First-principles data

Within r2SCAN, hexagonal VTaNa2Se4 [No. 187] is found to have an atomic volume of 20 Å³ per atom.
Within r2SCAN, orthorhombic MgSc8 [No. 69] is found to have an atomic volume of 25 Å³ per atom.
Within r²SCAN+U, KMnAlO4 [P2/m] is found to have an atomic volume of 13 Å³ per atom.
tetragonal Al3Co4Hf [No. 123] was studied in r2SCAN, where its atomic volume equals 13 Å³ per atom.
Within r²SCAN+rVV10, Y8Ge3AsTe4 [R-3m] is found to have an atomic volume of 27 Å³ per atom.
Within r²SCAN+rVV10, C5H9N2O8Yb [C2221] is found to have an atomic volume of 10 Å³ per atom. In experiments on it, the volume is 10.16 Å³/atom (296 K, diffraction).
tetragonal CuFr5O2Te [No. 123] was studied in r²SCAN+rVV10, where its atomic volume equals 39 Å³ per atom.
Within r2SCAN, monoclinic BiGa4In2 [No. 10] is found to have an atomic volume of 23 Å³ per atom.
Within r²SCAN+rVV10, Tl2Ce2USe6 [C2/m] is found to have an atomic volume of 33 Å³ per atom.
MgNi4Ge6 [I-42m] was studied in r2SCAN, where its atomic volume equals 15 Å³ per atom.
teschemacherite (NH4HCO3) was studied in r²SCAN+rVV10, where its atomic volume equals 8 Å³ per atom. In experiments on NH4HCO3 (Pccn), the volume is 8.49 Å³/atom (diffraction).
tetragonal Sn3AuBa [No. 107] was studied in r2SCAN, where its atomic volume equals 29 Å³ per atom. Measurements on it find a volume of 27.75 Å³/atom (293 K, diffraction).
Within r2SCAN, monoclinic AgLa2S4 [No. 14] is found to have an atomic volume of 23 Å³ per atom.
tetragonal Mn2NdGe2 [No. 139] was studied in r2SCAN, where its atomic volume equals 19 Å³ per atom.
monoclinic MoO8P2 [No. 14] was studied in r2SCAN, where its atomic volume equals 15 Å³ per atom.
Within r2SCAN, monoclinic Ag4Mg2Ba3 [No. 12] is found to have an atomic volume of 31 Å³ per atom.